At the revPBE+D3 level, zircon (ZrSiO₄) shows a stiffness matrix element C33 of 440 GPa, a stiffness matrix element C44 of 103 GPa and a stiffness matrix element C66 of 46.0 GPa. When it is measured, the C33 is 489.3 GPa (zircon, single crystal, 298 K, nonmetamict), the C44 is 113.1 GPa (single crystal, 295 K, adiabatic) and the C66 is 48.5 GPa (zircon, single crystal, set iii of three).